CsTmCdTe3 (Cmcm): theory against experiment

Density. Calculations give 5.81 g/cm³ with HSE06 hybrid DFT, 5.71 g/cm³ with GGA-PBE, 6.08 g/cm³ with r2SCAN+rVV10 and 5.85 g/cm³ with r2SCAN meta-GGA. Measurements give 6.036 g/cm³ (orthorhombic, calculated from X-ray cell).

Volume. Calculations give 39.29 Å³/atom with BEEF-vdW, 35.65 Å³/atom with GGA-PBEsol, 36.28 Å³/atom with r2SCAN+rVV10, 35.56 Å³/atom with vdW-DF-cx, 41.99 Å³/atom with BLYP, 36.07 Å³/atom with optB86b-vdW, 37.72 Å³/atom with r2SCAN meta-GGA, 37.99 Å³/atom with HSE06 hybrid DFT, 38.58 Å³/atom with GGA-PBE, 37.9 Å³/atom with PBE0, 33.85 Å³/atom with DFT-LDA, 37.16 Å³/atom with revTPSS, 36.99 Å³/atom with AM05 and 36.08 Å³/atom with HSEsol. Measurements give 36.54 Å³/atom (293 K, diffraction).